Computed values

According to DFT (r2SCAN), cubic perovskite BaSiO$_{3}$ (remark: doubtful: two programs disagree under PBEsol) has an E$_{f}$ of -2.77 eV per atom. In the lab, BaSiO3 (P212121) shows a formation enthalpy of -1623.6 kJ/mol (298 K).

At the DFT (r2SCAN) level, SnPbC2 in P3m1 (remark: doubtful: it includes the strain energy of another functional's geometry) shows an E$_{f}$ of 1.14 eV per atom.

At the hybrid DFT (HSE06) level, Zr$_{3}$Bi$_{2}$Sb in Cmcm (under uniaxial strain of -4.5% in the [010] direction) shows a density of states N(E) averaged over approximately E$_{F}$ ± 0.4 eV of 0.486 states/eV per atom, an E$_{strain}$ of 31.07 meV/atom and a uniaxial tensile stress (negative in compression) of -9.572 GPa.

According to PET-OMAD-S (machine-learned potential), Pb3CdTe4 in R-3m has a lowest ω$_{opt}$(Γ) (< 0 if imaginary) of 38.22 cm^-1.

According to DFT-PBEsol, In$_{4}$Bi in P$\bar{3}$m1 has a cell volume per atom of 27.0 A^3/atom.

According to HSE03, Fe4PtPdNi2 in Cmmm (at 2.5 GPa) has a density of states N(E) averaged over approximately E$_{F}$ ± 0.2 eV of 0.463 states/eV per atom, a spin polarization near the Fermi level of -57.37 % and a maximum spin magnetic moment on a single atom of 3.291 μB.

According to DFT-PBEsol, InGaPAs in Pmn21 has a cell volume per atom of 24.0 A^3/atom.

According to WC, Fe6PtPd in Fm-3m has a density of states N(E) averaged over approximately E$_{F}$ ± 0.2 eV of 1.139 states/eV per atom, a spin polarization near the Fermi level of -51.78 % and a maximum spin magnetic moment on a single atom of 2.649 μB.

According to AM05, MgGa$_{2}$Te$_{4}$ in C2 has a calculated band gap of 1.53 eV.

According to hybrid DFT (HSE06), Cd$_{2}$HfTiO$_{6}$ in R3 (under uniaxial strain of +1.5% in the [0001] direction) has an electron effective mass of 0.71 m_e.

At the DFT-PBEsol level, CrPd$_{6}$Au$_{2}$ in C2/m (remark: not the ground state) shows a density of states N(E) averaged over approximately E$_{F}$ ± 0.2 eV of 1.240 states/eV per atom, a spin polarization near the Fermi level of 42.80 % and a maximum spin magnetic moment on a single atom of 2.993 μB.

According to DFT (LDA), HfFe$_{2}$In in P4/mmm has a magnetization M of 0.22 μB per atom.

At the DFT (r2SCAN) level, Ge$_{3}$SeTe$_{2}$ in Pmmn ((100) in-plane biaxial strain of -1%) shows an E$_{strain}$ of 1.256 meV/atom and a half-trace of the in-plane stress tensor (compression negative) of -0.728 GPa.

According to SCAN+rVV10, Ta$_{3}$Nb$_{2}$CrC$_{6}$ in P3m1 has a magnetization M of 0.19 μB per atom.

At the PBEsol+D3 level, C$_{6}$F$_{8}$O$_{4}$ in P$\bar{1}$ (under an applied pressure of 6 GPa) shows a calculated minimum direct energy gap of 2.922 eV.

According to DFT-PBEsol, B7P2AsSb4 in R3m has a calculated minimum direct energy gap of 0.684 eV.

At the PET-OMat-S (machine-learned potential) level, NaAcFeH$_{6}$ in P3m1 (remark: without LO-TO splitting) shows an ω$_{max}$(Γ) of 1661 cm^-1.

At the DFT-PBEsol level, TaAsSe in P4/nmm shows a cell volume per atom of 18.0 A^3/atom.

According to DFT-PBEsol, Ge4Si3C in R3m (-3% biaxial strain in the (11-20) plane) has a density of states N(E) averaged over approximately E$_{F}$ ± 0.2 eV of 0.080 states/eV per atom, an E$_{strain}$ of 21.98 meV/atom and a half-trace of the in-plane stress tensor (compression negative) of -6.285 GPa.

At the SevenNet-l3i5+D3(BJ) (machine-learned potential) level, Te$_{2}$O$_{2}$SeS in Pm (remark: doubtful: it relaxed to a cell whose proportions differ from the given one's by over 8%) shows an E$_{f}$ of -0.51 eV per atom.

At the DFT-PBEsol level, ReRh$_{5}$Ni$_{2}$ in I4/mmm shows a density of states N(E) averaged over approximately E$_{F}$ ± 0.2 eV of 1.209 states/eV per atom, a spin polarization near the Fermi level of -11.87 % and a maximum spin magnetic moment on a single atom of 0.313 μB.

At the DFT (r2SCAN) level, ZrGa2-type TiAl$_{2}$ (under an applied pressure of 3 GPa) shows a cell length a of 3.882 angstrom, a unit-cell edge length b of 11.98 angstrom, a unit-cell parameter c of 3.957 angstrom, a theoretical density of 3.675 g/cm³, an avg. NN distance r$_{NN}$ of 2.701 angstrom and a smallest first-neighbour distance of titanium of 2.700 angstrom. Measurements on TiAl2 (Cmmm) find a = 3.959, b = 12.094, c = 4.032 Å (diffraction, on the paper's own axes). Measurements on TiAl2 (I41/amd) at ambient pressure find a density of 3.512 g/cm³ (X-ray density).

According to SevenNet-l3i5 (machine-learned potential), FeCu$_{3}$ in I4/mmm (remark: without LO-TO splitting) has an ω$_{max}$(Γ) of 234 cm^-1.

At the DFT (r2SCAN) level, MgTiP2O8 in C2/m shows a cell volume per atom of 10.9 A^3/atom.

At the rVV10 level, TaNbS$_{4}$ in R3m shows a density of states N(E) averaged over approximately E$_{F}$ ± 0.2 eV of 0.673 states/eV per atom, a G$_{VRH}$ of 31.13 GPa, a Young's modulus E in the Hill approximation of 77.83 GPa, an elastic stiffness c11 of 172.8 GPa, an elastic stiffness c12 of 48.81 GPa and an elastic stiffness c13 of 12.76 GPa.

At the hybrid DFT (HSE06) level, MgZn$_{3}$S$_{4}$ in P$\bar{4}$3m shows a calculated band gap of 3.51 eV. Experimentally, Zn0.75Mg0.25S (alloy, P63mc) has a band gap of 3.95 eV (film, 300 K, optical transmission).

According to DFT (r2SCAN), Zr$_{2}$PtCo in P2$_{1}$/m has an E$_{f}$ of -0.71 eV per atom.

At the OFR2 level, LaOs$_{2}$Zn$_{2}$C in P4/mmm shows a density of states N(E) averaged over approximately E$_{F}$ ± 0.2 eV of 0.536 states/eV per atom.

According to DFT-PBEsol, FrKAgAuTe$_{2}$ in P3m1 has a cell volume per atom of 33.7 A^3/atom.

At the DFT-PBEsol level, SmRhP in I41md (on the lattice of LaRhP) shows a magnetization M of 1.83 μB per atom.

At the DFT-PBEsol level, FeNi$_{5}$As in P4/mmm shows a magnetization M of 0.68 μB per atom.

At the DFT-PBEsol level, Na4CdAs2 in R-3m (+1.2% biaxial strain in the (0001) plane) shows an electron effective mass of 0.14 m_e.